Calculated properties

AgClCs2 [Cmcm, #63]; LDA; bulk elastic modulus 15 GPa
Cd2ZnS2Te [Imm2]; PBEsol; bulk elastic modulus 57 GPa
Ag2In2SSe3 [C2, #5]; HISS; bulk elastic modulus 53 GPa
BeLiP [P6_3/mmc, #194]; PET-OMat-S (machine-learned potential); bulk elastic modulus 51 GPa
Cu2RuZr [P4/mmm, #123]; PET-OMat-S (machine-learned potential); bulk elastic modulus 169 GPa
scheelite-type BaO4W; PBEsol; bulk elastic modulus 63 GPa; vs expt.: bulk modulus 57 GPa (scheelite, powder x-ray diffraction under pressure)
Zn2PCl2 [C2/m]; PBEsol; bulk elastic modulus 47 GPa
TiTa2W [P4/mmm]; HSE06; bulk elastic modulus 192 GPa
Nb8Ag3Pd [C2/m]; MACE-MPA-0 (machine-learned potential); bulk elastic modulus 159 GPa
InN4Sc2Y [C2/m, #12]; PBEsol; bulk elastic modulus 190 GPa
AgHf2Mo [P4/mmm, #123]; PBEsol; bulk elastic modulus 142 GPa
Cu2GaAlO4 [P-3m1]; PBEsol; bulk elastic modulus 174 GPa
ordered Cs0.5Rb0.5Cl [P4/mmm, #123]; PBEsol; bulk elastic modulus 19 GPa
AuCa2Sb [Fm-3m, #225]; r2SCAN; bulk elastic modulus 49 GPa
Mn3Pb [P6_3/mmc, #194]; PBEsol; bulk elastic modulus 133 GPa
ordered Zr1.5Ti0.5Pd [Amm2, #38]; PBEsol; bulk elastic modulus 138 GPa